LDA gives In4PAsSb2 [I-4] (ε_biax = +1.5% in the (001) plane) a strain energy per atom of 2.847 meV/atom and an average in-plane stress (σxx + σyy)/2 (tensile > 0) of 1.025 GPa.
HSE06@PBE predicts that a two-dimensional (2D) nanosheet of HfZrSe4 (biaxial strain ε∥ = +2.4%) has a calculated band gap Eg of 1.58 eV.
PBE gives MgZnO2 [R-3m] an average electron effective mass of 0.27 m₀.
r2SCAN gives TaMoCo6 [P-6m2] a near-Fermi-level density of states (DOS, window half-width ≈ 0.2 eV) of 0.894 states/eV per atom.
rev-vdW-DF2 predicts that LaNi2Si2 [I4/mmm] has a formation energy of -0.79 eV/atom.
r2SCAN predicts that a two-dimensional (2D) nanosheet of Pb2Sn2I7Br (biaxial strain ε∥ = +4%) (remark: doubtful) has an electron affinity (EA) of 4.19 eV.
LDA predicts that Pb2HfZrO6 [P4/mmm] (same cell size and shape as Pb2HfTiO6) has an average electron effective mass of 0.26 m₀.
PBE predicts that Zr2TiNiSi4 [Pm] (-1.5% biaxial strain in the (100) plane) has an average volume per atom of 15.4 Å³/atom.
GFN1-xTB (tight binding) predicts that β-silicon nitride (under 1.5 GPa pressure) has an enthalpy difference with respect to the P31c structure of -38.46 meV/atom.
r2SCAN gives manganese dioxide [P42nm] (under uniaxial strain of +1% in the [110] direction, other dimensions fixed) a mean distance to the closest neighbouring atom of 1.865 Å, a shortest Mn nearest-neighbour distance of 1.861 Å and a distance from manganese to the furthest atom in its first coordination sphere of 1.914 Å.
MACE-MPA-0 (machine-learned potential) gives tin dioxide [P3221] a second-order elastic constant C44 of 5.05 GPa, a Poisson's ratio from the Hill-averaged bulk and shear moduli of 0.176, an aggregate compressional wave velocity VP of 1.607 km/s, a polycrystalline shear wave velocity of 1.008 km/s and a Debye temperature derived from elastic moduli of 123.1 K. When SnO2 (P42/mnm) is measured, the Poisson's ratio is 0.29 (single crystal, Voigt-Reuss-Hill average of ultrasonic elastic constants). When SnO2 (cassiterite, P42/mnm) is measured, the transverse speed of sound is 3.4 km/s. When SnO2 (rutile, P42/mnm) is measured, the longitudinal speed of sound is 7.14 km/s (polycrystal) and the Debye temperature is 563 K.
PET-OMat-S+D3(BJ) (machine-learned potential) predicts that t-tellurium has a lowest optical phonon frequency at Γ (imaginary shown as negative) of 81.25 1/cm.
PBE gives cubic strontium titanate [Pm-3m] (under uniaxial strain of +3% in the [111] direction, other dimensions fixed) a hole eff. mass (directional harmonic avg.) of 1.216 m₀, a strain energy per atom of 9.848 meV/atom and a σ (uniaxial, tension positive) of 8.742 GPa.
PBE gives WGa2B2 [Imm2] a cell length a of 3.239 Å, a b-axis length of 7.111 Å, a lattice parameter c of 5.583 Å, a ρ of 8.910 g cm⁻³, a mean distance to the closest neighbouring atom of 2.048 Å and a shortest B nearest-neighbour distance of 1.707 Å.
PBE gives Pb6SSe2Te3 [C2] ((100) biaxial strain, ε∥ = +2.4%, ε⊥ = 0) a hole eff. mass (directional harmonic avg.) of 0.192 m₀, a strain energy per atom of 6.900 meV/atom and an average in-plane stress (σxx + σyy)/2 (tensile > 0) of 1.372 GPa.
r2SCAN gives Li2CdPb [Fm-3m] an average volume per atom of 19.8 Å³/atom. In the lab, it shows a volume of 18.71 Å³/atom (diffraction).
HSE06@PBE predicts that WSTe [R3m] has a calculated band gap Eg of 0.92 eV.
LDA predicts that layered Li2MnO3 [C2/m] (-1.6% uniaxial strain along [010]) (remark: doubtful) has an average electron effective mass of 3.12 m₀.
PBE gives W3Mo2 [C2/m] ((010) biaxial strain, ε∥ = +2%, ε⊥ = 0) a mean distance to the closest neighbouring atom of 2.768 Å, a shortest Mo nearest-neighbour distance of 2.768 Å and a distance from molybdenum to the furthest atom in its first coordination sphere of 2.810 Å.
PET-OMat-S (machine-learned potential) gives Fe2CoPt [R3m] a formation energy of 0.02 eV/atom.
WC predicts that CaMg4Y [P-6m2] has an average volume per atom of 26.2 Å³/atom.
PBE gives SrIr2 [Fd-3m] (ε_biax = +1% in the (001) plane) a near-Fermi-level density of states (DOS, window half-width ≈ 0.2 eV) of 1.024 states/eV per atom.
PBEsol predicts that a two-dimensional (2D) nanosheet of W2Mo2S5Se3 (εyy = +3.6%, other strain components zero, y in-plane and ⊥ shortest lattice vector) has an average electron effective mass of 0.37 m₀.
SevenNet-l3i5 (machine-learned potential) predicts that LiNbSO [Imm2] has a Hill-averaged shear modulus GH of 19.52 GPa, an E_VRH of 52.04 GPa and a maximum phonon frequency at Γ (simulation cell) of 598.3 1/cm.